Q: What does HSE06 give for tetragonal HfPdZn<sub>2</sub> (P4/mmm)?
A: The stiffness matrix element C44 is 62.91 GPa.

Q: What does HSE12s give for orthorhombic copper monoselenide (Pmmn)?
A: The mean density of states in a window of roughly ±0.2 eV centred on E<sub>F</sub> is 0.355 states/eV per atom.

In experiments on unstrained ZnAl2O4 (Fd-3m), the highest zone-centre phonon is 758 cm⁻¹ (single crystal, Raman).
Task: estimate the r2SCAN result for zinc aluminate spinel (Fd-3m) (-1% equibiaxial strain in (110)) (remark: without LO-TO splitting).
Answer: highest Γ-point phonon frequency 794 cm^-1

Q: What does optPBE-vdW give for AuCu5In2 (I4/mmm)?
A: The mean density of states in a window of roughly ±0.2 eV centred on E<sub>F</sub> is 0.295 states/eV per atom.

Q: What does HSE06 give for Rb2CaCl4 (I4/mmm)?
A: The calculated bandgap energy is 6.2 eV.

Q: What does MS-B86bl give for orthorhombic Zr<sub>2</sub>CuAl (Pmmm)?
A: The V/N is 18 Å³ per atom.

Q: What does r2SCAN give for monoclinic SrZn<sub>2</sub>Cl<sub>6</sub> (C2/m)?
A: The mean Cl NN distance is 2.266 Å.

Q: What does PBEsol give for V4SnN2O (P-6m2)?
A: The bulk modulus B<sub>0</sub> is 204 GPa.

Task: estimate the HISS+SOC result for In2Al3As3Sb2 (R3m).
Answer: calculated bandgap energy 0.3 eV

Task: estimate the RPA@r²SCAN result for hexagonal PtAu (P6<sub>3</sub>/mmc).
Answer: ΔE relative to the CuPt-type structure 7.15 meV/atom

Task: estimate the PBEsol result for KTl3F4 (Pm).
Answer: V/N 21 Å³ per atom

Task: estimate the PBEsol result for tetragonal Ti<sub>2</sub>Mo<sub>2</sub>Rh (I4/mmm).
Answer: mean density of states in a window of roughly ±0.2 eV centred on E<sub>F</sub> 0.471 states/eV per atom, modulus of rigidity (Hill average) 97.68 GPa, E<sub>VRH</sub> 255.0 GPa, stiffness matrix element C11 367.2 GPa, stiffness matrix element C12 157.6 GPa and stiffness matrix element C13 135.9 GPa

Task: estimate the LDA result for cubic Zr<sub>2</sub>MoPd (Fm-3m).
Answer: ΔH<sub>f</sub> -0.4 eV atom⁻¹

Q: What does HSE12s give for tetragonal ordered NaMg<sub>0.5</sub>Zn<sub>0.5</sub>As (P-4m2) (remark: without LO-TO splitting)?
A: The highest Γ-point phonon frequency is 289 cm^-1.

Q: What does SevenNet-0 (machine-learned potential) give for RbIrF6 (R-3m)?
A: The ΔH<sub>f</sub> is -1.9 eV atom⁻¹.

Task: estimate the PBEsol result for monoclinic ordered In<sub>0.25</sub>Ga<sub>0.5</sub>Al<sub>0.25</sub>As<sub>0.75</sub>P<sub>0.25</sub> (Cm) (remark: doubtful).
Answer: static dielectric constant κ 15